DFT results

formula & symmetry & case & method & remark & electron work function [eV] & expt. \\
\hline
L12 Fe$_3$Pt(111) surface & Pm$\bar{3}$m & 8.5 Å thick & GGA-PBEsol & - & 5.0 & - \\
CoNi$_2$Si$_6$(001) surface & Immm & 5.7 Å thick & GGA-PBEsol & - & 5.0 & - \\
TaN(10$\bar{1}$0) surface & P$\bar{6}$2m & 7.5 Å thick & GGA-PBEsol & - & 4.4 & TaN (phase not stated): work function = 4.3 eV (film, approximate, gate metal) \\
HfTaC2 & R-3m & (11-20) surface, 7.9 Å film & GGA-PBE & - & 3.7 & - \\
α-Ta(001) surface & - & 6.6 Å thick & GGA-PBEsol & - & 3.9 & work function = 4.15 eV (single crystal, (001) face) \\
CoNiSi$_2$(100) surface & Pmn2$_1$ & 9.5 Å thick & GGA-PBE & - & 4.7 & - \\
TaS$_2$ & R$\bar{3}$m & ultrathin sheet, 3 ML & PBE+D3(BJ) & - & 5.1 & TaS2 (P63/mmc): work function = 5.6 eV \\
BaCuInH$_6$(110) surface & F$\bar{4}$3m & 8.1 Å thick & PBE+D4 & - & 3.8 & - \\
hexagonal CrSi$_2$(0001) surface & - & 10.6 Å thick & GGA-PBEsol & doubtful & 4.4 & CrSi2 (P6222): work function = 3.78 eV \\
NbSnS$_4$ & C2/m & ultrathin sheet, 2 ML & GGA-PBE & - & 5.8 & - \\
ordered NiGe$_{0.5}$Si$_{0.5}$(010) surface & Pmc2$_1$ & 16.9 Å thick & r²SCAN & - & 4.4 & - \\
PtNiGe$_2$(100) surface & Pmn2$_1$ & 7.2 Å thick & GGA-PBEsol & - & 4.8 & - \\
Ta$_2$VC$_3$(010) surface & Immm & 6.5 Å thick & GGA-PBEsol & - & 3.7 & - \\
Al$_2$Cu & - & film with its surfaces parallel to the (100) planes, ≈9 Å thick, Al → Co substitution at the outermost Al sites & GGA-PBE & - & 4.7 & - \\
hexagonal-diamond Ge(0001) surface & - & 16.7 Å thick hydrogen-passivated film & RPBE & - & 4.3 & - \\
PtCu$_2$(100) surface & I4/mmm & 5.5 Å thick & GGA-PBEsol & - & 5.3 & - \\